## MgPt6Sb [P4/mmm]
r2SCAN results
bulk modulus: 214 GPa

## Sc6MgIn [P4/mmm]
r2SCAN results
bulk modulus: 58 GPa

## CaNi(CO3)2 [R-3]
r2SCAN+U results
bulk modulus: 109 GPa

## Y2O3 [R-3c]
r2SCAN results
bulk modulus: 148 GPa
measured: Y2O3 (Ia-3): bulk modulus 146 GPa (powder, equation of state)

## Ba5In2Sb6 [Pbam]
r2SCAN+rVV10 results
bulk modulus: 34 GPa

## Ti5V [Amm2]
r2SCAN results
bulk modulus: 107 GPa

## Tl2SnF6 [P-3m1]
r2SCAN results
bulk modulus: 33 GPa

## Sr2La2MgRu3O12 [P1]
r2SCAN results
bulk modulus: 170 GPa

## BaMgAu2Sn [I-4m2]
r2SCAN results
bulk modulus: 61 GPa

## RhSbTe [Pca2_1]
r2SCAN results
bulk modulus: 113 GPa

## Pt2PdSi [Cmcm]
r2SCAN results
bulk modulus: 219 GPa

## SrSnF6 [Fm-3m]
r2SCAN results
bulk modulus: 52 GPa